Simulation summary

| Formula | Symmetry | System | Functional | Remark | Result | lab value |
|---|---|---|---|---|---|---|
| trigonal V3WN4 | P3m1 | - | r2SCAN | - | resistivity at 300 K 113.0 μΩ cm | - |
| tetragonal AlB4P4Sb | I-4 | - | r2SCAN | - | lowest optical phonon at the zone centre (negative if imaginary) 196.2 cm⁻¹; mean lattice thermal conductivity at 300 K 75.72 W/(m K); lattice thermal conductivity across the c axis at 300 K 73.53 W/(m K); lattice thermal conductivity along the c axis at 300 K 80.11 W/(m K); mean lattice thermal conductivity at 300 K with a single isotope of each element 79.82 W/(m K) | - |
| CaIn3 | Pm-3m | - | PBEsol | - | energy of formation -0.37 eV per atom | - |
| wurtzite-derived Zn2PN3 | - | - | PBEsol | - | mean electronic relative permittivity 5.462; long-wavelength refractive index (mean over directions) 2.337 | - |
| tetragonal HgPb3Te4 | P4/mmm | - | HSE06 | - | calculated band gap 0.00 eV | - |
| Sb2SO6 | C2/c | -0.75% biaxial strain in the (010) plane | PBEsol+D3(BJ) | - | calculated smallest direct gap 3.132 eV | - |
| cubic Cu3AsS4 | P-43m | - | r2SCAN-L | - | density of states within about 0.4 eV of the Fermi level 0.418 states/eV per atom | - |
| alpha-cristobalite GeO2 | - | +2% biaxial strain in the (110) plane | LDA | - | volume 14.1 Å³ per atom | unstrained GeO2 (P42/mnm): volume = 9.22 Å³/atom (diffraction) |
| HgO | P63mc | - | SCAN+rVV10 | doubtful: this method may have relaxed the cell to another structure than the given one | volume 16.8 Å³ per atom | HgO (Imm2): volume = 16.13 Å³/atom (diffraction) |
| Na8SF6 | R-3 | - | LDA+U | doubtful | hole mass (harmonic mean over directions) 7.180 m_e | - |
| NbVPt2 | P4/mmm | - | PET-OMat-S (machine-learned potential) | - | shear modulus (Hill average) 117.6 GPa; Young's modulus (Hill average) 300.9 GPa; elastic constant C11 315.6 GPa; elastic constant C12 207.7 GPa; elastic constant C13 149.3 GPa; elastic constant C33 399.6 GPa | - |
| triclinic VNb5Hf2S12 | P1 | - | PBEsol | - | volume 20.0 Å³ per atom | - |
| tetragonal AlAuTi | I4mm | - | PBEsol+DMFT | - | largest lasting moment of a d shell in the paramagnet 0.246 μB; largest instantaneous moment of a d shell 1.665 μB; mass enhancement of the quasiparticles 1.224 | - |
| cubic AlPtNiTi | F-43m | - | HSE06 | - | volume 13.9 Å³ per atom | - |
| orthorhombic Sc4AsTe3 | Cmmm | - | PBEsol | without LO-TO splitting | top optical phonon 253 cm⁻¹ | - |
| tetragonal PtRh2Ti3 | P4/mmm | - | SOGGA11 | - | density of states within about 0.2 eV of the Fermi level 1.218 states/eV per atom; shear modulus (Hill average) 50.28 GPa; Young's modulus (Hill average) 138.4 GPa; elastic constant C11 243.3 GPa; elastic constant C12 129.7 GPa; elastic constant C13 170.5 GPa | - |
| orthorhombic GaRe5 | Cmmm | -1.5% biaxial strain in the (100) plane | PBEsol | - | lowest optical phonon at the zone centre (negative if imaginary) 88.86 cm⁻¹ | - |
| BeHg3Te4 | P-4m2 | - | PBEsol+D3(BJ) | - | bulk modulus 51 GPa | - |
| orthorhombic ordered ScZn0.75Cd0.25Sn | Imm2 | - | r2SCAN | without LO-TO splitting | top optical phonon 220 cm⁻¹ | - |
| tetragonal HfAl2ZnN4 | I-42m | - | PET-MAD-S 1.6 (machine-learned potential) | - | volume 11.8 Å³ per atom | - |
| NaAgO2 | C2/m | - | WC | doubtful: it includes the strain energy of another functional's geometry | energy of formation -0.70 eV per atom | - |
| tetragonal BiAgOSe | P4/nmm | - | r2SCANh | - | calculated smallest direct gap 1.549 eV | - |
| orthorhombic ordered GeS0.25Se0.5Te0.25 | Cmmm | - | MS1 | - | calculated band gap 0.00 eV | - |
| Al5PSb4 | I-4 | - | PBEsol | - | transverse speed of sound in a polycrystal 2.812 km/s; elastic Debye temperature 310.1 K | - |